First-principles data

| crystal | symmetry | system | expt. | method | remark | volume [A^3/atom] |
|---|---|---|---|---|---|---|
| tetragonal ordered Cs0.5K1.5S | I-42d | - | - | DFT (r2SCAN) | - | 36.9 |
| rhombohedral AlInTe3 | R3m | - | - | PET-OMat-S+D3(BJ) (machine-learned potential) | - | 30.7 |
| orthorhombic chromous chloride | Cmc21 | - | CrCl2 (Pnnm): volume 23.00 Å³/atom (diffraction) | rVV10 | not the ground state | 23.1 |
| orthorhombic Mg2GaSbN4 | Pmn21 | - | - | DFT (r2SCAN) | - | 12.8 |
| monoclinic Ca3LaRh4Sn8 | Cm | - | - | PET-MAD-S 1.6 (machine-learned potential) | - | 22.5 |
| tetragonal Zr2NbSi2 | P4/mbm | -2.4% axial strain in the [110] direction | - | DFT (r2SCAN) | - | 17.5 |
| Co3Ni7 | Amm2 | +2% uniaxial strain along [100] | - | EAM (force field) | - | 11.7 |
| PtPd2Al | P4/mmm | - | - | LAK | - | 15.4 |
| rhombohedral aluminium antimonide | R-3m | P = 4 GPa | AlSb (F-43m) at ambient pressure: volume 28.86 Å³/atom (diffraction) | DFT (LDA) | - | 20.9 |
| tetragonal HfTaNb2Ni4Si8 | I4mm | antiferromagnetic order between adjacent (101) planes | - | DFT-PBEsol | - | 13.7 |
| monoclinic C6H14N2 | P21/c | biaxially strained by +1.5% in the (001) plane | unstrained C6H14N2 (P21/c): volume 8.56 Å³/atom (170 K, diffraction) | HSE06+D3 | - | 7.7 |
| Au2GeSe3 | Cmc21 | +0.75% biaxial strain in the (100) plane | - | rev-vdW-DF2 | - | 25.7 |